DFT-PBEsol gives a neutral sodium vacancy (V_Na) in InNaO2 in R-3m, no. 166 (28-atom cell) a net spin moment of the cell of 1 μB and a largest spin moment on one atom of 0.084 μB. PBEsol+D3(BJ) gives RbKH2In2B2P4O18 in P1, no. 1 a mean electron effective mass of 0.63 m_e. rSCAN predicts that neutral interstitial gallium (Ga_i) in GaIn5P6 in P3m1, no. 156 (36-atom cell) (remark: doubtful) has a net spin moment of the cell of 0.333 μB and a largest spin moment on one atom of 0.026 μB. DFT-PBE predicts that the (001) face of rutile GeO2 (8.7 Å film) has an electron affinity of 6.55 eV. DFT-PBE gives the (101) face of Ni2SrGe2 in I4/mmm, no. 139 (3.8 Å film) a work function of 4.59 eV. DFT-PBE predicts that the (11-20) face of CuPt-ordered GaInAs2 in R3m, no. 160 (4.2 Å film) has an ionization energy of 5.06 eV. DFT (LDA) gives neutral interstitial boron (B_i) in BP in P-6m2, no. 187 (36-atom cell, P-rich) (remark: doubtful: it includes the strain energy of another functional's geometry) a formation energy of 1.56 eV. DFT-HSE06 gives a (10-10) thin film of ZnTe (about 7 Å thick, with Se for the outermost Te) a calculated band gap of 2.87 eV. DFT-PBE gives the (11-20) face of PbMgSSe in R3m, no. 160 (6.1 Å film) a surface energy of 0.52 J/m2. BLYP gives Ir substituting for Ru in LaRu4P12 in Im-3 (1 in 8) a density of states within about 0.4 eV of the Fermi level of 0.195 states/eV per atom. rev-vdW-DF2 predicts that a sheet of GeSb2Te4 in R3m (1 layer) has a formation energy of -0.06 eV/atom. DFT-PBEsol predicts that magnesium replacing scandium (Mg_Sc) in Al2GaScN4 in Pm, no. 6 (under +3% of biaxial strain in the (010) plane ({11-20} on the underlying hexagonal axes), 1 in 4) has a net spin moment of the cell of 0.992 μB and a largest spin moment on one atom of 0.241 μB. HSE06@PBE gives a free-standing 2D crystal of PdSeO3 in P21/m, no. 11 (1 layer) a calculated band gap of 2.58 eV. As measured, PdSeO3 (P21/m) has an optical gap of 2.71 eV (nanostructure, 2 layers, UV-vis absorption). DFT-PBE gives the (100) face of TiLiO2 in I41/amd, no. 141 (10.2 Å film) a mean distance to the nearest neighbour of 1.995 Å, a distance between the film's outermost nuclei of 8.458 Å and a shortest distance between two atoms of 1.895 Å. PBEsol+D3(BJ) predicts that Zn4Cd2S3Se3 in Cm, no. 8 (remark: doubtful: it includes the strain energy of another functional's geometry) has a formation energy of -0.64 eV/atom. MACE-MPA-0 (machine-learned potential) gives the (010) face of sinoite (Si2N2O) (8.3 Å film) a surface energy of 1.96 J/m2. PBE+U gives nickel replacing iron (Ni_Fe) in FeCrO3 in R-3, no. 148 (1 in 8) a net spin moment of the cell of 14 μB and a largest spin moment on one atom of 4.197 μB. LAK gives the (110) surface of SiSn in F-43m (12.7 Å film, hydrogen-capped) (remark: doubtful: it includes the strain energy of another functional's geometry) a surface energy relative to the bulk and H2 molecules of 0.222 J/m². DFT (LDA) gives a neutral Ba vacancy in rock-salt BaTe in Fm-3m (32-atom cell) (remark: doubtful) a net spin moment of the cell of 0.235 μB and a largest spin moment on one atom of 0.025 μB. optB88-vdW predicts that a free-standing 2D crystal of MoWTe4 in Pmn21, no. 31 (2 layers) has a calculated band gap of 0.00 eV. DFT-PBEsol gives the (110) surface of PtCuO2 in Pmna (8.2 Å film) a density of states within about 0.2 eV of the Fermi level of 0.637 states/eV per atom. PBE+D3(BJ) predicts that the (11-20) face of Al2Ga2As3Sb in R3m, no. 160 (10.2 Å film) (remark: doubtful: it includes the strain energy of another functional's geometry) has a surface energy of 0.79 J/m2. PBE+D3 gives the (110) face of fluorite-type CuAl2 (10.2 Å film) a work function of 4.42 eV. DFT (LDA) predicts that a neutral aluminum vacancy (V_Al) in zinc-blende AlP in F-43m, no. 216 (54-atom cell, P-rich) (remark: doubtful: it includes the strain energy of another functional's geometry) has a formation energy of 3.98 eV.